[DFT (PBE)] AgCuAl6 (P4/mmm): density of states within about 0.4 eV of the Fermi level = 0.343 states/eV per atom
[hybrid DFT (HSE06)] monoclinic CrPSe₄ (#12), 2D sheet, layer count 1: electron affinity = 4.85 eV
[DFT (PBEsol)] cubic AgCuNi₄Te₈ (#216) (remark: doubtful): formation energy = -0.12 eV per atom
[EAM (force field)] trigonal Al₃CuPt (#156) (remark: doubtful: it relaxed to a cell whose proportions differ from the given one's by over 8%; without LO-TO splitting): highest zone-center phonon = 332 cm⁻¹
[DFT (PBEsol)] cubic Nb (#229), (110) surface, 4.7 Å thick film (remark: doubtful: it includes the strain energy of another functional's geometry): surface energy = 2.32 J/m²; vs measured: Nb (Im-3m): mean surface energy = 2.21 J/m² (at melting point, in vacuum, zero creep)
[PBE+D3] zinc-blende InP (F-43m), (110) surface, 12.4 Å film: electron affinity = 3.88 eV; vs measured: electron affinity = 4.38 eV (single crystal, (110) face, photoelectric threshold minus gap)
[SevenNet-l3i5+D3(BJ) (machine-learned potential)] CdZn3Sn2O8 (Imm2), neutral O vacancy (next to 1 Cd, 1 Sn and 2 Zn), 28-atom cell, from the pure elements: formation energy = 3.56 eV
[optB88-vdW] monoclinic ordered AlP₀.₂₅As₀.₅Sb₀.₂₅ (#8), (010) surface, 4.1 Å thick film: electron affinity = 3.65 eV
[HSE06@PBE] In3AlP4 (P3m1), (11-20) surface, 10.2 Å film: electron affinity = 3.61 eV
[HSE06@PBE] SiGeO4 (Cmmm), (010) surface, 9.3 Å film: ionization energy = 8.91 eV
[PET-OMAD-S (machine-learned potential)] β-HgS (#216): volume = 25.3 Å³ per atom; vs measured: volume = 25.05 Å³/atom (diffraction)
[DFT (PBE)] monoclinic ordered Al₀.₂In₀.₆Ga₀.₂P₀.₆As₀.₄ (#6) (remark: doubtful: it includes the strain energy of another functional's geometry): formation energy = -0.30 eV per atom
[DFT (r2SCAN)] monoclinic SnGe₂O₆ (#15), (001) surface, 5.3 Å thick film: surface energy = 1.39 J/m²
[PBE+D3] orthorhombic Sb₂Se₃ (#62), 2D sheet, thickness of 2 layers: electron affinity = 4.31 eV; vs measured: Sb2Se3 (Pnma): electron affinity = 4.15 eV
[MACE-MPA-0 (machine-learned potential)] hexagonal CaCsBr₃ (#194): volume = 40.0 Å³ per atom
[PET-MAD-S 1.6 (machine-learned potential)] hexagonal RuBr₃ (#193), I(Br) center, 1 out of 18 (remark: doubtful: it includes the strain energy of another functional's geometry): substitution energy = 0.34 eV
[rSCAN] GaCsS₂-mC16 (#15), (001) surface, 11.0 Å thick film: electron affinity = 2.51 eV
[rev-vdW-DF2] 2H graphite (C), 2D sheet, thickness of 2 layers: cleavage energy = 0.39 J/m²
[LAK] tetragonal ordered Hf₀.₅Ti₀.₅O₂ (#113), (100) surface, 9.5 Å thick film: ionization energy = 8.05 eV
[DFT (PBEsol)] orthorhombic ordered Hf₁.₅Ti₀.₅N (#38), (010) surface, 15.0 Å thick film: work function = 3.64 eV
[hybrid DFT (HSE06)] tetragonal InTlSe₂ (#140), (101) surface, 5.1 Å thick film: computed band gap = 2.45 eV; vs measured: bulk InTlSe2 (I4/mcm): band gap = 1.22 eV (single crystal, 300 K, indirect)
[PET-OMat-S (machine-learned potential)] NbW3 (Cmmm), neutral W vacancy (8-fold site), 36-atom cell, W-rich: formation energy = 3.82 eV
[RPBE] B2 AlCo (#221), (110) surface, 4.0 Å thick film: density of states within about 0.2 eV of the Fermi level = 1.380 states/eV per atom
[PBEsol0] MgPb3O4 (P4mm): computed widest gap near the Fermi level = 3.092 eV, computed gap between filled and empty levels = 3.092 eV